First-principles data

At the DFT (PBEsol) level, t-HfO2 (remark: doubtful: it includes the strain energy of another functional's geometry) shows a formation energy of -3.65 eV/atom. When HfO2 (phase not stated) is measured, the formation enthalpy is -271.1 kcal/mol (298 K).
At the LDA (VWN) level, a free-standing 2D crystal of WMoS2Se2 (Cm) (2L) shows an electron effective mass of 0.47 m_e.
According to DFT (PBEsol), the (11-20) surface of ScZnInO4 (R3m) (8.5 Å film) has a surface energy of 1.12 J/m2.
According to DFT (PBEsol), a gold-for-cadmium substitution (AuCd) in defect chalcopyrite CdAl2S4 (I-4) (substituted fraction x = 1/5) has a net spin moment of the cell of 1 μB and a largest spin moment on one atom of 0.238 μB.
At the PET-OMat-S (machine-learned potential) level, an AgPb(110) slab (Pm-3m) (15.5 Å thin film) shows a surface energy of 0.30 J/m2.
At the DFT (PBE) level, a W4Ag(010) slab (Fmmm) (4.5 Å thin film) shows a mean distance to the nearest neighbour of 2.622 Å, a distance between the film's outermost nuclei of 2.604 Å and a shortest distance between two atoms of 2.475 Å.
According to PET-OMAD-S (machine-learned potential), LaB6 (Pm-3m) has a volume of 10.3 Å³/atom. As measured, LaB6 (Pm-3m) has a volume of 10.26 Å³/atom (diffraction).
At the SevenNet-0 (machine-learned potential) level, a mercury-for-sodium substitution (HgNa) in NaIO2F2 (Cmcm) (substituted fraction x = 1/4) shows a substitution energy of 3.36 eV.
At the SevenNet-0 (machine-learned potential) level, In2GaAl2P5 (R3m) (remark: without LO-TO splitting) shows a highest zone-center phonon of 408 cm-1.
At the DFT (PBEsol) level, ZnSnSe2 (Pm) shows a lattice constant a of 4.035 Å, a lattice constant b of 4.118 Å and a lattice constant c of 6.462 Å.
According to DFT (PBE), HfZrNbGeO8 (P222) has a calculated band gap of 0.00 eV.
According to PET-MAD-S 1.6 (machine-learned potential), the (10-10) surface of wurtzite SiGe (P63mc) (13.5 Å film, hydrogen-capped) has a surface energy relative to the bulk and H2 molecules of 0.273 J/m².
According to DFT (LDA), a neutral missing germanium atom (VGe) in PbGe (F-43m) (32-site supercell) has a density of states within about 0.4 eV of the Fermi level of 0.300 states/eV per atom.
According to hybrid DFT (HSE06), TiSn3S8 (R-3m) has a calculated widest gap near the Fermi level of 1.397 eV and a calculated gap between filled and empty levels of 1.397 eV.
According to DFT (PBEsol), the (100) surface of Cr2AsSb (Pmn21) (7.3 Å film) has a work function of 4.59 eV.
According to PBE+D3, the (010) surface of CuBiTeSe (Pmc21) (4.4 Å film) has an electron affinity of 3.80 eV.